crystal & symmetry & case & measured & theory & remark & result \\
\hline
HfAu$_{2}$ & No. 139 & - & - & r2SCAN meta-GGA & - & DOS near E$_{F}$ (about ±0.2 eV) 0.473 states/eV per atom; average Fermi velocity 3.308 10⁵ m/s \\
ordered Al$_{0.5}$In$_{0.5}$GaZnO$_{4}$ & No. 6 & -1.5% uniaxial deformation along [100] & - & DFT-LDA & - & electron band mass 0.22 m₀ \\
CaCuHfO4 & I4mm & - & - & SevenNet-l3i5 (machine-learned potential) & without LO-TO splitting & top zone-centre optical mode 674 cm-1 \\
Zn$_{6}$S$_{5}$Se & No. 115 & under uniaxial strain of +4.5% in the [110] direction, other dimensions fixed & - & DFT (PBEsol) & - & ΔE vs. the undeformed cell 12.52 meV atom⁻¹; uniaxial stress (+ tensile, − compressive) 4.442 GPa \\
zincblende gallium arsenide & - & - & Poisson's ratio = 0.29 (sphalerite), Knoop hardness = 750 kgf/mm² (50 g load), longitudinal speed of sound = 5.24 km/s, transverse speed of sound = 3.35 km/s (single crystal, 300 K, piezoelectrically active shear mode), Debye temperature = 360 K (zinc blende, calorimetric) & DFT (PBE) & - & Poisson's ratio (Voigt–Reuss–Hill average) 0.228; empirically predicted hardness H$_{V}$ 6.130 GPa; longitudinal wave velocity of the polycrystalline aggregate 4.769 km/s; polycrystalline shear wave velocity 2.832 km/s; elastic Debye temperature θ$_{D}$ 324.9 K \\
Ta6GaPb & Pm-3 & - & - & DFT (PBE) & - & E$_{f}$ 0.1 eV per atom \\
Fe$_{3}$CoNi & No. 42 & -3.6% biaxial strain parallel to (100), zero out-of-plane strain & - & DFT (PBEsol) & doubtful & DOS near E$_{F}$ (about ±0.2 eV) 1.075 states/eV per atom; ΔE vs. the undeformed cell 42.37 meV atom⁻¹ \\
ordered Zr$_{0.5}$Ti$_{0.5}$N & No. 187 & biaxially strained by -1.5% in the (0001) plane & - & DFT (PBE) & - & DOS near E$_{F}$ (about ±0.2 eV) 0.293 states/eV per atom \\
SnGeSi12 & R3m & - & - & PET-MAD-S 1.6 (machine-learned potential) & - & VRH shear modulus G 49.53 GPa; Hill Young's modulus E$_{H}$ 123.4 GPa; single-crystal elastic constant C11 152.7 GPa; single-crystal elastic constant C12 48.13 GPa; single-crystal elastic constant C13 38.96 GPa; single-crystal elastic constant C33 169.4 GPa \\
SrCd$_{2}$S$_{3}$ & No. 65 & - & - & optB88-vdW & - & volume per atom 26 A^3/atom \\
Sc$_{2}$Cd$_{3}$SnO$_{8}$ & No. 8 & - & - & r2SCAN meta-GGA & - & a 18.43 Å; cell length b 3.363 Å; c-axis lattice parameter 6.381 Å; D$_{calc}$ 5.726 g/cm3; mean nearest-neighbour (NN) spacing 2.085 Å; conventional unit cell angle β 98.81 deg \\
VNbS$_{4}$ & - & nanosheet & - & MACE-MPA-0 (machine-learned potential) & - & E$_{f}$ -0.9 eV per atom \\
Ti3MoSi3Ge & Pm & - & - & PET-MAD-S 1.6 (machine-learned potential) & - & volume per atom 15 A^3/atom \\
trigonal GST-147 & - & biaxially strained by -0.8% in the (0001) plane & - & HSE06@PBE & doubtful: the step to a band edge, which was taken from another method's bands, may not hold here & calculated minimum direct energy gap 0.346 eV \\
CsKH6PbO6 & R3 & - & - & SevenNet-0 (machine-learned potential) & without LO-TO splitting & top zone-centre optical mode 3389 cm-1 \\
Mg$_{3}$SnO$_{4}$ & No. 65 & lattice parameters set to Mg$_{3}$ZnO$_{4}$ values & - & MACE-MPA-0 (machine-learned potential) & - & lowest optical phonon frequency at Γ (imaginary shown as negative) 109.0 cm-1 \\
GeO$_{2}$ (germanium dioxide) & No. 141 & - & GeO2 (P42/mnm): volume = 9.21 Å³/atom (diffraction) & SevenNet-l3i5 (machine-learned potential) & - & volume per atom 11 A^3/atom \\
InAlO$_{3}$ & No. 161 & lattice parameters set to BiAlO$_{3}$ values & - & DFT (PBEsol) & - & electron band mass 0.24 m₀ \\
SiO$_{2}$ (silica) & No. 46 & biaxially strained by +1% in the (001) plane & - & DFT (PBEsol) & - & ΔE vs. the undeformed cell 1.079 meV atom⁻¹; average in-plane normal stress (+ tensile, − compressive) 1.171 GPa \\
Pt$_{6}$ZnSi & No. 123 & - & - & DFT (PBEsol) & - & DOS near E$_{F}$ (about ±0.2 eV) 0.654 states/eV per atom \\
Cs$_{2}$CuAlI$_{6}$ & No. 123 & - & - & DFT (PBE) & - & E$_{f}$ -0.9 eV per atom \\
LuSi$_{2}$TaO$_{8}$ & No. 119 & - & - & DFT (PBE) & doubtful: it includes the strain energy of another functional's geometry & E$_{f}$ -3.1 eV per atom \\
InBNSb & No. 156 & - & - & DFT-LDA & doubtful: it includes the strain energy of another functional's geometry & E$_{f}$ 0.5 eV per atom \\
Mg$_{2}$NiCd$_{2}$Zn & No. 22 & +2% uniaxial deformation along [100] & - & PET-OMat-S (machine-learned potential) & - & ΔE vs. the undeformed cell 1.462 meV atom⁻¹; uniaxial stress (+ tensile, − compressive) 1.253 GPa \\
ZnCl$_{2}$ (zinc chloride) & No. 166 & - & ZnCl2 (P21/c): volume = 25.10 Å³/atom (diffraction) & rev-vdW-DF2 & - & volume per atom 21 A^3/atom \\
ordered LiTa$_{0.5}$Nb$_{0.5}$O$_{3}$ & No. 146 & biaxially strained by -0.75% in the (0001) plane & - & SevenNet-l3i5 (machine-learned potential) & - & ΔE vs. the undeformed cell 1.202 meV atom⁻¹; average in-plane normal stress (+ tensile, − compressive) -2.216 GPa \\
Co$_{3}$RhAl$_{4}$ & No. 229 & biaxially strained by -0.75% in the (110) plane & - & PET-OMAD-S (machine-learned potential) & - & ΔE vs. the undeformed cell 1.616 meV atom⁻¹; average in-plane normal stress (+ tensile, − compressive) -2.990 GPa \\
Sr$_{2}$Hf$_{2}$O$_{5}$Te & No. 97 & at a pressure of 4 GPa & - & DFT (PBEsol) & doubtful: the result may have an error that comes from the set-up or the analysis & electron band mass 0.67 m₀ \\
HfPtS4 & P2/m & - & - & r²SCAN+D3(BJ) & - & calculated minimum direct energy gap 1.220 eV \\
HfW$_{2}$MoN$_{4}$ & No. 187 & +1% uniaxial deformation along [0001] & - & DFT (PBEsol) & - & mean transverse normal strain -0.270 % \\
ordered Cd$_{0.5}$Zn$_{0.5}$S$_{0.5}$Se$_{0.5}$ & No. 160 & - & - & DFT (PBEsol) & - & volume per atom 23 A^3/atom \\
Ba$_{2}$PbHf$_{3}$O$_{9}$ & No. 123 & - & - & DFT-LDA & doubtful: it includes the strain energy of another functional's geometry & E$_{f}$ -3.5 eV per atom \\